DFT results

According to GGA-PBEsol, CdSnSTe [P2/m] has a formation energy from the elements of -0.34 eV per atom.

At the HSE06 hybrid DFT level, Al4N3P [No. 160] shows an electronic DOS in a window of about ±0.2 eV centered on the Fermi energy of 0.067 states/eV per atom.

According to HSE06 hybrid DFT, Ga3PAsSb [No. 156] (ordered P3m1 structure with 8% unlike-atom pairs) has a calculated energy gap of 0.25 eV.

At the PET-OMat-S (machine-learned potential) level, TiFe6Ge4Si2 [P6/mmm] shows a volume per atom of 12.8 Å^3/atom.

At the DD-RSH-CAM level, PbGeSeO6 [No. 149] shows a calculated energy gap of 4.11 eV.

At the r2SCAN+D3(BJ) level, NbPtS2Se2 [No. 6] (pressure: 2 GPa) shows an electronic DOS in a window of about ±0.2 eV centered on the Fermi energy of 0.476 states/eV per atom.

At the GGA-PBEsol level, NbCu3Al [No. 63] shows an electronic DOS in a window of about ±0.2 eV centered on the Fermi energy of 0.461 states/eV per atom.

At the SevenNet-l3i5 (machine-learned potential) level, Sc6Zn6SnSi2 [No. 12] shows a formation energy from the elements of -0.50 eV per atom.

At the MACE-MPA-0 (machine-learned potential) level, a two-dimensional (2D) nanosheet of AlSe (biaxially strained in plane by +2%) (remark: without LO-TO splitting) shows a highest optical phonon frequency at Γ of 412 cm^-1.

At the HSE06 hybrid DFT level, CuPbMg2O4 [No. 25] (in the unit cell of CdPbMg2O4) shows a calculated energy gap of 1.88 eV.

At the GGA-PBEsol level, Ru7Ni3 [C2/m] shows an electronic DOS in a window of about ±0.2 eV centered on the Fermi energy of 1.231 states/eV per atom.

At the DFT-LDA level, Cu3N [Pm-3m] (+1.8% shear strain between [001] and [110]) (remark: doubtful: the gap is so narrow that the bands may be crossed or inverted) shows a calculated energy gap of 0.07 eV. Experimentally, unstrained Cu3N (anti-ReO3, Pm-3m) has an optical gap of 1.92 eV (UV-vis absorption).

At the GGA-PBEsol level, BaLa2CdS5 [No. 140] shows a formation energy from the elements of -1.84 eV per atom.

According to MS1, Hf3Zr2MnGaSb2 [No. 38] (without spin polarization) has a calculated energy gap of 0.00 eV.

At the r2SCAN meta-GGA level, Rb2BaIrO4 [No. 115] shows a formation energy from the elements of -1.72 eV per atom.

According to r2SCAN meta-GGA, LiSc2OsO6 [No. 14] (+0.5% biaxial strain parallel to (001)) has a lattice constant a of 5.075 Å, a length of lattice vector b of 5.363 Å, a lattice constant c of 9.077 Å, a mass per unit volume of 6.015 g/cm^3, an average nearest-neighbor distance of 1.991 Å and a shortest Li–X distance (X in the first shell) of 1.970 Å.

At the GGA-PBEsol level, Al4GaSb5 [No. 82] shows a lowest q = 0 optical phonon frequency ν_opt (minus sign if imaginary) of 71.42 cm^-1.

According to PET-OMAD-S+D3(BJ) (machine-learned potential), NaMgSb [P4/nmm] (-1% uniaxial strain along [110]) has a strain energy Es of 0.363 meV atom⁻¹ and a uniaxial stress (tension positive) of -0.458 GPa.

At the GGA-PBEsol level, orthorhombic Mo2C (+1% biaxial strain parallel to (100)) shows an electronic DOS in a window of about ±0.4 eV centered on the Fermi energy of 0.555 states/eV per atom, a strain energy Es of 3.355 meV atom⁻¹ and an average of the two in-plane principal stresses (tension taken as positive) of 4.635 GPa.

At the DFT-LDA level, CBrN [No. 160] shows an electron effective mass m* of 1.12 mₑ.

According to HSE06+D3(BJ), C8H6Se2 [No. 14] (pressure: 3 GPa) has a calculated energy gap of 2.90 eV.

According to PET-OMat-S (machine-learned potential), MnP-type IrSi [No. 62] (+1% biaxial strain parallel to (001)) has a volume per atom of 14.7 Å^3/atom. Experiment gives unstrained IrSi (Pnma) a volume of 13.99 Å³/atom (diffraction).

At the PET-OMat-S (machine-learned potential) level, YSc2InN4 [No. 47] (remark: without LO-TO splitting) shows a highest optical phonon frequency at Γ of 589 cm^-1.

At the evGW0@r2SCAN level, ZrGeO4 [No. 125] (+2% biaxial (001) strain at constant perpendicular cell length) shows a calculated energy gap of 5.41 eV.